DFT results

[SevenNet-l3i5+D3(BJ) (machine-learned potential)] ordered AlSe0.5S0.5 (P-6m2), under 1 GPa pressure: atomic volume = 22.0 Å^3/atom
[DFT (r2SCAN)] Pb2Si (Imm2), +1.5% uniaxial strain along [100]: atomic volume = 33.8 Å^3/atom
[Tersoff (force field)] B3 zinc oxide, [001]–[110] shear strain: +1.8% (remark: without LO-TO splitting): ω_max(Γ) = 663 cm-1; vs experiment: unstrained ZnO (P63mc): highest zone-centre phonon = 551.7 cm⁻¹ (single crystal, 10 K, inelastic neutron scattering)
[DFT (PBE)] MnB2 (manganese diboride) (P6/mmm), (0001) biaxial strain, ε = -0.8%: density of states N(E) averaged over approximately EF ± 0.4 eV = 0.259 states/eV per atom, largest on-site spin moment = 2.208 μB; vs experiment: unstrained MnB2 (P6/mmm): ordered moment = 2.6 μB (powder, for Mn, neutron diffraction)
[PBE0] ordered Hf0.75Ti0.25O2 (Amm2): theoretical smallest direct gap = 5.266 eV
[DFT (LDA)] TiWN (P31m), (0001) biaxial strain, ε = +2.4%: density of states N(E) averaged over approximately EF ± 0.2 eV = 0.455 states/eV per atom, E_strain = 20.66 meV atom⁻¹, average of the two in-plane principal stresses (tension taken as positive) = 12.16 GPa
[DFT (PBEsol)] YScN2 (P4/mmm), under uniaxial strain of -4.5% in the [100] direction (remark: without LO-TO splitting): ω_max(Γ) = 519 cm-1
[revTPSS] In4AlGaPAs5 (Cm): atomic volume = 26.1 Å^3/atom
[DFT (LDA)] EuGe2-type CaSi2 (P-3m1), -0.75% biaxial strain in the (11-20) plane: density of states N(E) averaged over approximately EF ± 0.2 eV = 0.187 states/eV per atom, average Fermi velocity = 6.625 10⁵ m/s, E_strain = 0.987 meV atom⁻¹, average of the two in-plane principal stresses (tension taken as positive) = -0.991 GPa
[PW91] Na2ZnMnO4 (P-6m2): ΔHf = -1.39 eV per atom
[PBE+U] PbFe2SnO6 (R3), under uniaxial strain of -1.6% in the [0001] direction: magnetization M = 0.00 Bohr magnetons per atom
[DFT (r2SCAN)] ScBP2 (P-3m1), under uniaxial strain of -0.75% in the [0001] direction: density of states N(E) averaged over approximately EF ± 0.2 eV = 0.426 states/eV per atom
[GFN1-xTB (tight binding)] WS2 (P63/mmc), +2.4% biaxial strain in the (0001) plane: minimum optical phonon frequency ω_min at the Γ point (imaginary modes negative) = 22.30 cm-1
[DFT (PBEsol)] CdCu3O4 (Pm), under 15 GPa pressure: DOS(EF) = 0.836 states/eV per atom
[DFT (PBEsol)] K2NiF4-type K2CoF4 (I4/mmm): largest on-site spin moment = 2.560 μB
[r2SCAN+rVV10] TiNb2TaC4 (P2/m): density of states N(E) averaged over approximately EF ± 0.2 eV = 0.329 states/eV per atom
[DFT (r2SCAN)] NiH2O2, sheet: magnetization M = 0.40 Bohr magnetons per atom
[DFT (LDA)] Sb8Se6Te5S, sheet, +1% in-plane biaxial strain: directional harmonic mean hole mass ⟨1/mh*⟩⁻¹ = 0.253 m₀, E_strain = 0.969 meV atom⁻¹, avg. in-plane σ2D (tension > 0) = 0.751 N/m
[DFT (r2SCAN)] Ta4WN5 (P-6m2), under uniaxial strain of -2% in the [0001] direction: atomic volume = 10.6 Å^3/atom
[hybrid DFT (HSE06)] Ti3SnS8 (P-4m2): theoretical E_gap = 0.34 eV
[DFT (PBE)] CdZn5O6 (Pmm2), (001) in-plane biaxial strain of +2.4%, no out-of-plane cell relaxation: average distance from each atom to its closest neighbor = 2.052 Å, distance from zinc to the closest atom in its first coordination shell = 2.023 Å, longest Zn–neighbour distance in the first coordination sphere = 2.053 Å
[PBE+D3] CsRbGa2BrCl5 (Imm2): ΔHf = -1.61 eV per atom
[DFT (PBE)] ordered PdGe0.5Si0.5 (P4mm) (remark: doubtful): density of states N(E) averaged over approximately EF ± 0.2 eV = 0.243 states/eV per atom
[HSE03] La2AsN (P4/mmm): theoretical E_gap = 0.00 eV
[WC] CdZnGe2O6 (R3): ΔHf = -1.66 eV per atom
[DFT (r2SCAN)] MoTaSe4, sheet (remark: doubtful: it includes the strain energy of another functional's geometry): ΔHf = -0.81 eV per atom
[SevenNet-l3i5 (machine-learned potential)] Na2TiWO6 (R3), under uniaxial strain of -1% in the [11-20] direction: E_strain = 0.639 meV atom⁻¹, σ_uniaxial (tensile > 0) = -1.768 GPa
[SevenNet-l3i5 (machine-learned potential)] FeI2 (iron(II) iodide), sheet, uniaxial strain of -1% parallel to the shortest primitive vector: E_strain = 3.268 meV atom⁻¹, σ2D (uniaxial, tensile positive) = -0.772 N/m
[DFT (PBEsol)] fluorite HfH2 (Fm-3m): theoretical E_gap = 0.00 eV
[MACE-MPA-0 (machine-learned potential)] ordered Sn0.5Ge0.5 (P6_3mc): elastic constant C44 = 20.57 GPa
[WC] Pt2Ni3Ge2Si3 (P3m1), under 12 GPa pressure: density of states N(E) averaged over approximately EF ± 0.2 eV = 0.420 states/eV per atom
[HSE06@PBE] P2O3 (Fd-3m): theoretical smallest direct gap = 5.526 eV